Calculated properties

Within DFT (PBEsol), MnB2VO6 (R-3) (+3.38% shear strain between [11-20] and [1-100]) is found to have a magnetic moment per atom of 0.60 Bohr magnetons per atom.
Within PBE+U, CdEuO$_{2}$ (P6$_{3}$22) is found to have a magnetic moment per atom of 1.75 Bohr magnetons per atom.
Within RPBE, a freestanding sheet of CrCl$_{3}$ (lattice parameters set to CrBr$_{3}$ values) is found to have a magnetic moment per atom of 0.75 Bohr magnetons per atom.
V$_{3}$NbS$_{8}$ (C2/m) was studied in DFT (PBEsol), where its magnetic moment per atom equals 0.24 Bohr magnetons per atom.
CuZnO2 (P-4m2) was studied in DFT (r2SCAN), where its magnetic moment per atom equals 0.25 Bohr magnetons per atom.
face-centered cubic Ni was studied in DFT (r2SCAN), where its magnetic moment per atom equals 0.73 Bohr magnetons per atom. In experiments on Ni (Fm-3m), the saturation moment per atom is 0.6 μB (bulk).
ZrFe$_{2}$BaO$_{6}$ (P4/mmm) was studied in revTPSS, where its magnetic moment per atom equals 0.51 Bohr magnetons per atom.
Within MS2, FeCuSe$_{2}$ (P3m1) ((0001)-plane biaxial strain: +1.5%) is found to have a magnetic moment per atom of 1.03 Bohr magnetons per atom.
Within DFT (r2SCAN), Ta$_{2}$MnO$_{6}$ (P4$_{2}$/mnm) is found to have a magnetic moment per atom of 0.56 Bohr magnetons per atom.
Within DFT (PBEsol), PbCuCoFe (F$\bar{4}$3m) is found to have a magnetic moment per atom of 1.01 Bohr magnetons per atom.
Within HSE03, RuSrO$_{3}$ (Imma) is found to have a magnetic moment per atom of 0.40 Bohr magnetons per atom. In the lab, RuSrO3 (orthorhombic) shows a saturation moment per atom of 0.28 μB (low temperature).
spinel Cr$_{2}$CuSe$_{4}$ was studied in DFT (PBEsol), where its magnetic moment per atom equals 0.73 Bohr magnetons per atom. Measurements on it find a saturation moment per atom of 0.7243 μB (single crystal, saturation magnetization).
Within DFT (PBE), a freestanding sheet of VSeTe is found to have a magnetic moment per atom of 0.33 Bohr magnetons per atom.
Ni$_{7}$MnO$_{12}$ (Im$\bar{3}$) was studied in DFT (r2SCAN), where its magnetic moment per atom equals 0.55 Bohr magnetons per atom.
Within DFT (r2SCAN), RuTiBa$_{2}$O$_{6}$ (Fm$\bar{3}$m) (initial space group I4/m) (remark: doubtful) is found to have a magnetic moment per atom of 0.20 Bohr magnetons per atom.
Co10NiCu (P3m1) (-1.6% biaxial strain in the (0001) plane) was studied in DFT (PBE) (remark: doubtful), where its magnetic moment per atom equals 1.42 Bohr magnetons per atom.
Within DFT (PBE), SnRuSr$_{2}$O$_{6}$ (I4/m) (+0.8% uniaxial deformation along [001]) is found to have a magnetic moment per atom of 0.20 Bohr magnetons per atom.
Within TPSS, RuTiSr$_{2}$O$_{6}$ (I4/m) is found to have a magnetic moment per atom of 0.20 Bohr magnetons per atom.
Within TPSS, ReSnSe$_{4}$ (P$\bar{3}$m1) is found to have a magnetic moment per atom of 0.15 Bohr magnetons per atom.
Within PBE+U, EuBa$_{2}$Ge$_{2}$ (P4$_{3}$2$_{1}$2) is found to have a magnetic moment per atom of 0.00 Bohr magnetons per atom.
Pd$_{3}$FeB$_{2}$ (Fmm2) was studied in DFT (PBE) (remark: not the ground state), where its magnetic moment per atom equals 0.43 Bohr magnetons per atom.
BiFePb$_{2}$O$_{6}$ (P4/mmm) (lattice parameters set to Pb$_{2}$FeNbO$_{6}$ values) was studied in LAK, where its magnetic moment per atom equals 0.46 Bohr magnetons per atom.
V$_{2}$HfGeO$_{8}$ (P$\bar{4}$m2) was studied in DFT (PBEsol), where its magnetic moment per atom equals 0.17 Bohr magnetons per atom.
Within DFT-LDA, PdPtNi$_{2}$ (I4/mmm) is found to have a magnetic moment per atom of 0.52 Bohr magnetons per atom.
PbVCs$_{2}$Cl$_{6}$ (Fm$\bar{3}$m) was studied in LAK, where its magnetic moment per atom equals 0.30 Bohr magnetons per atom.
PdCo (R$\bar{3}$m) (+2.25% uniaxial deformation along [0001], cell otherwise fixed) was studied in DFT (PBE), where its magnetic moment per atom equals 1.08 Bohr magnetons per atom. In experiments on unstrained PdCo (phase not stated), the saturation moment per atom is 1.16 μB.
Co$_{2}$K$_{3}$Cl$_{7}$ (I4/mmm) was studied in hybrid DFT (HSE06), where its magnetic moment per atom equals 0.50 Bohr magnetons per atom.
Within SCAN, Al$_{3}$Mn$_{6}$ZrAs$_{3}$ (P$\bar{6}$m2) ((0001)-plane biaxial strain: +1.5%) is found to have a magnetic moment per atom of 1.04 Bohr magnetons per atom.
Within DFT (PBEsol), NiPtIrFe$_{3}$ (P4mm) (lattice parameters set to Fe$_{3}$CoPtNi values) is found to have a magnetic moment per atom of 1.59 Bohr magnetons per atom.
Within DFT (PBE), EuCaMn4P4 (P2/m) (-0.8% biaxial strain in the (001) plane) is found to have a magnetic moment per atom of 1.46 Bohr magnetons per atom.
VYB$_{3}$C (Pbam) was studied in DFT (PBE), where its magnetic moment per atom equals 0.00 Bohr magnetons per atom.
NiCoRu (I4mm) was studied in DFT (r2SCAN), where its magnetic moment per atom equals 0.92 Bohr magnetons per atom.